CsCdN3O6 (R3): calculated and measured properties

Lattice constant a: calculated: HSE06 hybrid DFT 7.818 Å; GGA-PBEsol 7.713 Å | measured: 7.72 Å (powder X-ray diffraction); 7.731 Å (diffraction)
Volume: calculated: GGA-PBE 15.89 Å³/atom; HSE06 hybrid DFT 15.25 Å³/atom; GGA-PBEsol 14.63 Å³/atom; MACE-MPA-0+D3(BJ) (machine-learned potential) 15.17 Å³/atom; r2SCAN meta-GGA 14.74 Å³/atom; r2SCAN+rVV10 14.29 Å³/atom; MACE-MPA-0 (machine-learned potential) 15.67 Å³/atom; DFT-LDA 13.19 Å³/atom | measured: 14.77 Å³/atom (diffraction)
Lattice constant c: calculated: GGA-PBEsol 9.368 Å; HSE06 hybrid DFT 9.495 Å | measured: 9.417 Å (295 K, X-ray powder diffraction)